Calculated properties

CoCl2·4H2O in #14 / r2SCAN+U+rVV10 / cell volume per atom 9.7 Å3/atom
Mg3Ga8 in #71 / r2SCAN meta-GGA / cell volume per atom 19.4 Å3/atom
La2Pt4Sn3As in P-4m2 / r2SCAN meta-GGA / cell volume per atom 22.2 Å3/atom
Hg3SbI3 in Pm / r2SCAN+rVV10 / cell volume per atom 37.4 Å3/atom
V2RuC in #166 / r2SCAN meta-GGA / cell volume per atom 11.3 Å3/atom
SrPdSn in #189 / r2SCAN meta-GGA / cell volume per atom 24.5 Å3/atom
LiNi2Si in Fm-3m / r2SCAN meta-GGA / cell volume per atom 10.3 Å3/atom
Ca2MnNi4Ge3 in P-4m2 / r2SCAN meta-GGA / cell volume per atom 16.1 Å3/atom
TiO in #1 / r2SCAN+U / cell volume per atom 10.7 Å3/atom [experiment: TiO (Fm-3m): volume = 9.11 Å³/atom (diffraction)]
Sr4Au3Zn in #25 / r2SCAN meta-GGA / cell volume per atom 29.9 Å3/atom
BaSeF in #12 / r2SCAN+rVV10 / cell volume per atom 24.1 Å3/atom
Sr3Al2Ge2 in C2/m / r2SCAN meta-GGA / cell volume per atom 28.8 Å3/atom